First-principles data

DFT (PBE) gives S3Se3Sn4Te2 (space group No. 6) an average DOS within approximately ±0.4 eV of the Fermi level of 0.205 states/eV per atom.

DFT (PBE) gives GePd6Si2 (space group No. 143) an average DOS within approximately ±0.4 eV of the Fermi level of 0.206 states/eV per atom.

DFT (PBE) gives VZr (space group No. 221) (+1.2% uniaxial strain along [001]) an average DOS within approximately ±0.4 eV of the Fermi level of 1.131 states/eV per atom and a max. atomic spin moment ms of 2.661 Bohr magnetons.

vdW-DF2 predicts that ordered Ba0.5Ca0.5Si2 (space group No. 20) (+2.25% biaxial strain in the (010) plane) has an average DOS within approximately ±0.4 eV of the Fermi level of 0.211 states/eV per atom.

DFT (PBEsol) predicts that CoPd (space group No. 123) (spins alternating (100) planes) has an average DOS within approximately ±0.4 eV of the Fermi level of 1.794 states/eV per atom and a max. atomic spin moment ms of 1.863 Bohr magnetons. When CoPd (alloy, Fm-3m) is measured, the ordered moment is 2 μB (for Co, neutron diffuse scattering).

GFN1-xTB (tight binding) predicts that MgTi4O8 (space group R-3m) (+1.5% biaxial strain in the (0001) plane) has an average DOS within approximately ±0.4 eV of the Fermi level of 0.645 states/eV per atom, a strain energy of 3.217 meV per atom and an average in-plane stress (tensile positive) of 3.351 GPa.

DFT (PBE) gives ScRh6AsP3 (space group P-6) an average DOS within approximately ±0.4 eV of the Fermi level of 0.479 states/eV per atom.

DFT (PBE) gives BaBi4Hf2Pt4Sr (space group No. 160) (remark: doubtful) an average DOS within approximately ±0.4 eV of the Fermi level of 0.273 states/eV per atom.

DFT (r2SCAN) predicts that AlCWZr (space group No. 156) (P3m1 order with 33% unlike pairs) has an average DOS within approximately ±0.4 eV of the Fermi level of 0.443 states/eV per atom and a total-energy difference E − E(ordered P-6m2) of -20.04 meV per atom.

MS2 gives delta-MoN (space group P63mc) an average DOS within approximately ±0.4 eV of the Fermi level of 0.385 states/eV per atom.

DFT (r2SCAN) gives MoS8Sn2Ta (space group No. 25) (+0.5% biaxial strain in the (010) plane) an average DOS within approximately ±0.4 eV of the Fermi level of 0.327 states/eV per atom.

DFT (PBE) predicts that CuLiS8Ti4 (space group No. 216) (+2% uniaxial strain along [111], other dimensions held) (remark: doubtful) has an average DOS within approximately ±0.4 eV of the Fermi level of 0.502 states/eV per atom.